We ran WC on L10 PdFe (under 1.5 GPa pressure) and found that its mean density of states in a window of roughly ±0.2 eV centred on EF is 0.697 states/eV per atom, its ⟨vF⟩ is 4.470 10⁵ m/s, its spin polarization near EF is -60.97 % and its largest on-site spin moment is 3.004 Bohr magnetons. When PdFe (P4/mmm) at ambient pressure is measured, the ordered moment is 3.01 μB (for Fe, extrapolated from room temperature to 0 K, by neutron diffraction). When hexagonal SiO₂ in P6₃22, no. 182 (+0.75% (11-20) biaxial strain) is calculated with HSE06@PBE, the theoretical minimum direct band gap is 7.262 eV. When unstrained SiO2 (P42/mnm) is measured, the optical gap is 8.75 eV (single crystal, 290 K, optical absorption threshold).